Simulation summary

D019 Ni₃In, ferromagnetic configuration by r2SCAN (remark: doubtful: it includes the strain energy of another functional's geometry) → ΔEf -0.06 eV/atom [expt.: Ni3In (P63/mmc): formation enthalpy = -46.93 kJ/mol (298.15 K, experimental value quoted from Schmid)]
Ga2TeSe in P3m1 by rev-vdW-DF2 → ΔEf -0.42 eV/atom
Sn3Ge7 in I-4m2 by r2SCAN → ΔEf 0.07 eV/atom
cubic LaNi₇O₁₂ in Im3̄ by N12 (remark: doubtful) → ΔEf -1.04 eV/atom
monoclinic ordered Sr₀.₅Ca₀.₅LaAgSe₃ in Pm by AM05 (remark: doubtful: it includes the strain energy of another functional's geometry) → ΔEf -1.59 eV/atom
rhombohedral Ga₂SnI₆ in R3 by PBEsol+D3(BJ) (remark: doubtful: it includes the strain energy of another functional's geometry) → ΔEf -0.87 eV/atom
hexagonal Ti₃AlN₂ in P6₃/mmc by r²SCAN+rVV10 → ΔEf -1.57 eV/atom
trigonal Bi₂GeN₂O₂ in P3̄m1 by LDA → ΔEf -0.28 eV/atom